Formula & Symmetry & Case & Functional & Result & lab value \\
\hline
MgTiN2 & #59 & - & DFT-HSE06 & formation energy per atom -1.12 eV per atom & - \\
K2Al7 & #164 & - & DFT-r2SCAN & net magnetic moment μ 0.00 μ_B/atom & - \\
Na5Li4Ta3S12 & #31 & - & DFT-r2SCAN & calculated density 2.99 g/cm³; formation energy with respect to competing phases 22 meV per atom; E_coh 4.31 eV per atom & - \\
ordered Rb0.5Na0.5NbO3 & #160 & - & r2SCAN+rVV10 & calculated density 5.02 g/cm³; formation energy with respect to competing phases 26 meV per atom; E_coh 6.01 eV per atom & - \\
Rb2HfSe3 & #15 & - & r2SCAN+rVV10 & formation energy with respect to competing phases -56 meV per atom & - \\
K2Zr3OF12 & #166 & - & DFT-r2SCAN & cell volume per atom 13.6 Å³/atom & volume = 13.69 Å³/atom (diffraction) \\
SrOs4Sb12 & #204 & - & a learned potential, Reuss's bound at 300 K, on a structure that the potential relaxed and DFT didn't & MLFF Reuss bound on the bulk modulus at T = 300 K 106.6 GPa & - \\
LiCoGa2 & #225 & - & linear response in PBEsol & electron-phonon coupling constant λ 0.40 & - \\
Li3Pd2Pt & #167 & - & DFT-r2SCAN & ρ(300 K) 4.1 uOhm cm & - \\
NaCuH2 & #122 & - & DFT-r2SCAN & formation energy per atom -0.13 eV per atom & - \\
Pd3Pb2S2 & #199 & - & DFT-r2SCAN & cell volume per atom 21.1 Å³/atom & - \\
CsGeI3 & R3m & - & DFT-HSE06 & calculated direct band gap 1.09 eV & band gap = 1.6 eV \\
Ca4Ga3Si5 & #187 & - & DFT-r2SCAN & formation energy per atom -0.48 eV per atom & - \\
K2GeO2S & #12 & - & DFT-r2SCAN & cell volume per atom 21.6 Å³/atom & - \\
SrNbO3F & #36 & - & DFT-HSE06 & calculated direct band gap 5.37 eV & - \\
NiNbTe5 & #63 & - & r2SCAN+rVV10, from the Fermi surface & direction-averaged plasma frequency 2.95 eV & - \\
RbGaAl2Te5 & Cm & - & r2SCAN+rVV10 & calculated density 4.59 g/cm³; formation energy with respect to competing phases 29 meV per atom; E_coh 3.31 eV per atom & - \\
SbAsO3 & Pc & - & HSE06+D3 & ε_inf 4.10; lowest Γ-point optical vibrational wavenumber 30 cm⁻¹; maximum phonon frequency ω_max at Γ (with NAC) 854 cm⁻¹; difference between the in-plane principal refractive indices 0.196 & - \\
SbS2 & #12 & - & r2SCAN+rVV10 & cell volume per atom 23.3 Å³/atom & - \\
Ti2O3(TeO3) & #157 & - & r2SCAN with independent particles and HSE06's gap & ε_∞ (IPA) 5.04; Abbe's number 19.1; polarization anisotropy of the absorption onset 0.33 eV; theoretical maximum solar cell efficiency for a film 500 nm thick 1.1 %; linear absorption coefficient at a wavelength of 589 nm 0.00 per μm & - \\
YPtP & P-6m2 & element: Pt & DFT-r2SCAN & mean screening shift of the Pt 4f7/2 core level 0.84 eV & - \\
Rb2PtTe2 & #71 & - & DFT-HSE06 & calculated direct band gap 2.30 eV & - \\
Pd6Be & #23 & - & DFT-r2SCAN & net magnetic moment μ 0.00 μ_B/atom & - \\
SrCa2I6 & #162 & - & r2SCAN+rVV10 & calculated density 4.05 g/cm³; formation energy with respect to competing phases 30 meV per atom; E_coh 3.53 eV per atom & - \\
ScOsP & P-62m & - & DFT-r2SCAN & cell volume per atom 14.9 Å³/atom & - \\
ordered Sn0.5Ge0.5F3 & #143 & - & DFT-r2SCAN & formation energy per atom -2.56 eV per atom & - \\
Ga4P3SCl & #29 & - & r2SCAN+D4 & cell volume per atom 21.6 Å³/atom & - \\
NaZnAs & P4/nmm & - & DFT-r2SCAN & calculated density 4.48 g/cm³; formation energy with respect to competing phases -94 meV per atom; E_coh 2.35 eV per atom & - \\
LuCrSe3 & #161 & - & r2SCAN+rVV10 & m_h* along the heaviest direction 0.68 m_0; separation ΔE between the top valence band and the next lower band at the hole band edge 0.28 eV; minimum energy separation to the next conduction band for states near the CBM 0.36 eV; smallest energy separation to the next band among states near the valence band maximum 0.19 eV & - \\
RbSbBr6 & #15 & - & r2SCAN+rVV10 & calculated density 4.42 g/cm³; formation energy with respect to competing phases -29 meV per atom; E_coh 2.47 eV per atom & - \\
KBa4B3P6 & #229 & - & DFT-r2SCAN & formation energy per atom -0.79 eV per atom & - \\
CsNbN2 & #227 & - & DFT-r2SCAN & net magnetic moment μ 0.00 μ_B/atom & - \\